{"compound": "YRuAl", "space_group": "P-62m", "method": "PBEsol", "formation energy from the elements [eV per atom]": -0.5}
{"compound": "LaRuAs2", "space_group": "R-3m", "method": "PBEsol", "min. optical phonon freq. at Γ (imag. as negative) [cm-1]": 117.9}
{"compound": "wurtzite magnesium telluride", "system": "-0.75% (0001) biaxial strain", "method": "HSE12s", "volume [Å³ per atom]": 33, "observed": "unstrained MgTe (P63mc): volume 32.42 Å³/atom (diffraction)"}
{"compound": "ordered In0.25Ga0.75P0.75Sb0.25", "space_group": "R3m", "method": "r2SCAN", "min. optical phonon freq. at Γ (imag. as negative) [cm-1]": 45.71}
{"compound": "MgY2Ni2", "space_group": "Immm", "system": "at 1.5 GPa", "method": "r²SCAN+SOC", "mean density of states in a window of roughly ±0.2 eV centred on E_F [states/eV per atom]": 0.707}
{"compound": "B2 PdCu", "method": "PBEsol", "electron-phonon resistivity at 300 K [μΩ-cm]": 4, "observed": "resistivity 5.48 μΩ cm (polycrystal, 295 K, resistometry)"}
{"compound": "Cu2CdSnSe3Te", "space_group": "Cm", "system": "-0.5% biaxial strain in the (010) plane", "method": "PET-OMAD-S+D3(BJ) (machine-learned potential)", "volume [Å³ per atom]": 24}
{"compound": "Sb2Se2Te", "space_group": "R-3m", "method": "rVV10", "remark": "doubtful: the gap is so narrow that the bands may be crossed or inverted", "calculated minimum direct band gap [eV]": 0.129}